DFT results

At the r2SCAN meta-GGA level, Si3BN5 (space group R-3) shows a V/N of 10 Å³/atom. At the r2SCAN meta-GGA level, EuTa2S6 (space group P2_1/c, monoclinic) shows a V/N of 23 Å³/atom. According to r²SCAN+U, MnFe3F10 (space group C2/m, monoclinic) has a V/N of 13 Å³/atom. According to r²SCAN+rVV10, Ni2SiTe4 (space group C2/m) has a V/N of 23 Å³/atom. According to r²SCAN+rVV10, CrNbRuSe6 (space group Pc) has a V/N of 21 Å³/atom. According to r2SCAN meta-GGA, SrIn2ZrN4 (space group P3m1, trigonal) has a V/N of 15 Å³/atom. At the r²SCAN+rVV10 level, LaVS4 (space group P-1) shows a V/N of 20 Å³/atom. At the r²SCAN+rVV10 level, Cu2NiWS6 (space group P63/mmc) shows a V/N of 16 Å³/atom. According to r2SCAN meta-GGA, TlRuO4 (space group P-1, triclinic) has a V/N of 12 Å³/atom. According to r²SCAN+U, CoGaGeO5 (space group Cc, monoclinic) has a V/N of 9 Å³/atom. At the r²SCAN+rVV10 level, ordered ZnTe0.5Se0.5 (space group I-42d, tetragonal) shows a V/N of 25 Å³/atom. At the r2SCAN meta-GGA level, Sr2TaP2 (space group Ibam, orthorhombic) shows a V/N of 26 Å³/atom. At the r²SCAN+rVV10 level, Dy2Pd3Sb4 (space group P4bm, tetragonal) (spin-unpolarized) shows a V/N of 22 Å³/atom. According to r2SCAN meta-GGA, Y6CrGe (space group C2/m, monoclinic) has a V/N of 29 Å³/atom. According to r2SCAN meta-GGA, strontium acetylide (SrC2) (space group Cmcm, orthorhombic) has a V/N of 17 Å³/atom. Experiment gives SrC2 (I4/mmm) a volume of 19.09 Å³/atom (diffraction). At the HSE06+D3 level, Tl2SeS (space group P4/mbm) shows a V/N of 26 Å³/atom.